Simulation summary

We ran r2SCAN+rVV10 on defect chalcopyrite Ga2Te4Zn (temperature: 600) and found that its lattice thermal conductivity along [001] at 600 K obtained by solving the BTE with r2SCAN force constants is 2.81 W/m·K.
We ran r2SCAN on CuKS3Zr (Cmcm, no. 63) and found that its crystal density is 3.71 g/cm³, its formation energy with respect to competing phases is -73 meV atom⁻¹ and its cohesive energy E_c is 4.70 eV/atom.
We ran Boltzmann equation in r2SCAN on pyrochlore Cd2O7Ta2 and found that its Wigner coherence term as a fraction of the total lattice thermal conductivity at 300 K (r2SCAN, Boltzmann transport) is 44.00 %, its ratio of largest to smallest principal lattice thermal conductivity at 300 K from the phonon Boltzmann equation at the r²SCAN level is 1.00, its lattice thermal conductivity along the least conductive direction at 300 K (r2SCAN) is 2.00 W/m·K, its mean relative phonon linewidth at 300 K (BTE, r2SCAN) is 6.00 % and its BTE-calculated mean phonon thermal conductivity κ_ph at 300 K using the r²SCAN functional is 2.00 W/m·K.
We ran r2SCAN on Hf4MoN4 (I4/m, no. 87) and found that its spectral width of the hyperbolic region is 0.00 eV, its CIELAB chroma C*_ab is 4, its CIELAB lightness is 80, its redness (a*) is -2, its CIE b* is 4 and its lowest plasma energy E_p over electric-field directions is 1.80 eV.
When LiAgGa (P63/mmc) is calculated with r2SCAN, the net magnetic moment μ is 0.00 μB per atom.
We ran r2SCAN on La4TaN5 (I4) and found that its resistivity scaling figure of merit ρ_0 × λ is 21.6 10⁻¹⁶ Ω m², its resistivity × electron MFP, best axis is 16.1 10⁻¹⁶ Ω m², its ρ × λ (worst-case axis) is 26.1 10⁻¹⁶ Ω m² and its degree of current spin polarization (negative when minority-spin dominated) is 0.00 %.
When AgMgGaTe3 (C2221) is calculated with r2SCAN+rVV10, the crystal density is 5.19 g/cm³, the formation energy with respect to competing phases is 15 meV atom⁻¹ and the cohesive energy E_c is 3.12 eV/atom.
We ran r2SCAN+rVV10 on the AlInS2(10-12) surface (P3m1, no. 156) (remark: may be polar) and found that its E_surf is 0.34 J m⁻².
When BaO4Y2 (Pnma, no. 62) is calculated with r2SCAN0, the computed minimum direct band gap is 5.94 eV, the crystal density is 5.84 g/cm³ and the formation energy with respect to competing phases is -31 meV atom⁻¹.
When Sr5Nb4O15 (P-3c1) is calculated with HSE06, the average volume per atom is 13.3 Å³/atom. When it is measured, the volume is 13.30 Å³/atom (293 K, diffraction).
When Nb7O9Sr (P4/mmm, no. 123) is calculated with r2SCAN, the average volume per atom is 12.7 Å³/atom.
We ran r2SCAN+rVV10, with independent particles on NaY2Te3 (Immm) and found that its 365 nm k value of the film is 1.16 and its film RI at 365 nm is 3.12.